crystal; symmetry; system; method; remark; volume [Å^3/atom]; experimental value
magnesite (MgCO₃); No. 167; at 15 GPa; GGA-PBEsol; -; 8; MgCO3 (R-3c) at ambient pressure: volume 9.31 Å³/atom (diffraction)
K₂HgTe; No. 225; -; r2SCAN meta-GGA; -; 36; -
SrCaS2; R-3m; -; DFT-LDA; -; 24; -
MoPtAl₂; No. 123; (001) in-plane biaxial strain of -3%; rev-vdW-DF2; -; 15; -
TiV₂Ga₃; No. 65; [010] axis strained uniaxially by +2.4%; GGA-PBEsol; -; 14; -
NbCu₂Ag; No. 123; -; GGA-PBEsol; -; 14; -
H₃BOF₄; No. 2; at 3 GPa; HSE06+D3(BJ); -; 8; H3BOF4 (P-1) at ambient pressure: volume 9.84 Å³/atom (diffraction)
NiAlGe; No. 216; [110] axis strained uniaxially by +2.4%; GGA-PBEsol; -; 15; -
SrAlPd₂Ga; No. 119; -; rVV10; -; 21; -
GaAl4AsSb4; R3m; +3% biaxial strain in the (0001) plane; HISS; -; 29; -
Au₆LiAg; No. 65; -; r²SCAN+SOC; -; 17; -
InAlPSb; P3m1; -; GGA-PBEsol; -; 27; -
Co4Ga3Ge; P4/mmm; -0.5% uniaxial strain along [110]; r2SCAN meta-GGA; -; 12; -
Ga2AlBP4; Amm2; -4.5% uniaxial strain along [010]; r2SCAN meta-GGA; -; 18; -
LiYSSe; No. 160; -; WC; -; 21; -
Ba3ZnN2O; P4/mmm; -; GGA-PBEsol; -; 21; -
Pb₂SnSTe₂; No. 156; -; DFT-LDA; -; 29; -
β-NaS; No. 194; (0001) in-plane biaxial strain of +2%; PET-OMat-S (machine-learned potential); -; 23; unstrained NaS (R-3m): volume 26.23 Å³/atom (diffraction)
ordered In₀.₄Ga₀.₂Al₀.₄P; No. 119; -; r²SCAN+D3(BJ); -; 22; -
bcc Na; -; -; HISS; -; 39; volume 39.49 Å³/atom (293 K, diffraction)
Nb₃MoRu₂; No. 65; (001) in-plane biaxial strain of +1.5%; PET-MAD-S 1.6 (machine-learned potential); -; 17; -
ordered In₀.₆Ga₀.₂Al₀.₂N; No. 160; (10-10) in-plane biaxial strain of -1.5%; PET-OMat-S (machine-learned potential); -; 14; -
AuAlSe₂; No. 115; -; DFT-LDA; -; 21; -
In₅GaAs₃PSb₂; No. 1; (010) in-plane biaxial strain of -1.2%; PET-MAD-S 1.6 (machine-learned potential); -; 29; -
RuTi₃CN; No. 38; -; PET-MAD-S 1.6 (machine-learned potential); -; 12; -
ordered Mo₀.₅W₀.₅Se₂; No. 187; -; r²SCAN+rVV10+SOC; -; 21; -
Al₂Y; No. 139; -; SCAN+rVV10; -; 21; -
Sn₂PbSi₅; No. 8; -; r²SCAN+SOC; -; 26; -
WMoSi3C5; R3m; -; PET-OMat-S (machine-learned potential); -; 11; -
Au2InAg2Sb; P-4m2; -; r2SCAN meta-GGA; -; 22; -
chalcopyrite CuBSe2; I-42d; -; PET-OMat-S (machine-learned potential); -; 17; -
L12 MnNi₃; No. 221; (001) in-plane biaxial strain of +0.8%; HSE12s; doubtful: the cell isn't fully relaxed; 12; unstrained MnNi3 (Pm-3m): volume 11.60 Å³/atom (diffraction)